Calculated properties

GdCl3 (P63/m)
functional: r2SCAN
shear modulus μ: 20 GPa
elastic modulus: 51 GPa

Pb2BiVO6 (Cmc21)
functional: HSE06
theoretical energy gap: 3.84 eV

LiFeAs2O7 (C2)
functional: r2SCAN+U
largest atomic magnetic moment: 4.01 μ_B
magnetisation μ_0M: 0.00 T
energetic preference for ferromagnetism over the lowest-lying alternative ordering: -19 meV per magnetic atom
experiment: ordered moment = 4.28 μB (for Fe, incommensurate spiral structure, neutron powder diffraction)

TiNb3 (Fm-3m)
functional: r2SCAN
largest atomic magnetic moment: 0.69 μ_B
magnetisation μ_0M: 0.22 T
unsigned degree of spin polarisation at E_F: 2 %

GaTeBr (Pnnm)
functional: r2SCAN+rVV10
ρ: 4.98 g/cm³
decomposition energy ΔE_d (compound minus competing phases): -48 meV per atom
cohesive energy: 3.01 eV atom⁻¹
experiment: GaTeBr (phase not stated): density = 4.83 g/cm³

CdCoTe2 (Pmc21)
functional: r2SCAN+rVV10
theoretical E_g^dir: 1.10 eV

Sr2EuTaO6 (R-3)
functional: PBEsol
PBEsol energy gap between non-f states at the valency found in the Hubbard-I limit: 3.6 eV

Rb4CoO2F3 (P4/nmm)
functional: r2SCAN
volume per atom: 19.3 A^3/atom

Ni3SnSbS2 (R-3m), without spin polarization
functional: r2SCAN+rVV10
theoretical energy gap: 0.00 eV

CaHI (P4/nmm)
functional: r2SCAN+rVV10
volume per atom: 23.4 A^3/atom
experiment: volume = 24.70 Å³/atom (diffraction)

Ta6V2O11 (P-3m1)
functional: PBE
volume per atom: 12.5 A^3/atom

Cs7Sn2I8Br3 (P4/mmm)
functional: r2SCAN+rVV10
theoretical energy gap: 0.78 eV